Crystal, Space group, System, Method, Remark, Calculated minimum vertical band gap [eV], measured
Pb₃ZrTi₂O₉, #99, uniaxial strain ∥ [001]: +2.4%, PBE, -, 2.885, -
marcasite-type RuSb₂, -, -, rev-vdW-DF2, doubtful: the gap is so narrow that the bands may be crossed or inverted, 0.496, "smallest direct gap 0.79 eV (orthorhombic marcasite-type, single crystal, along c, infrared reflectivity)"
cubic perovskite KNbO₃, -, "biaxial ε_∥ = +1%, (001) plane", HSE06@PBE, -, 4.011, -
PbGeSiN₄, #6, using the SnGeSiN₄ cell parameters, HSE06@PBE, -, 1.834, -